First-principles data

We ran r2SCAN, Reuss's bound at 300 K on B6As in R-3m and found that its Reuss bulk modulus at 300 K by r2SCAN is 183.5 GPa. As measured, B6As (R-3m) has a bulk modulus of 150 GPa (powder, 300 K, synchrotron X-ray diffraction in a diamond anvil cell).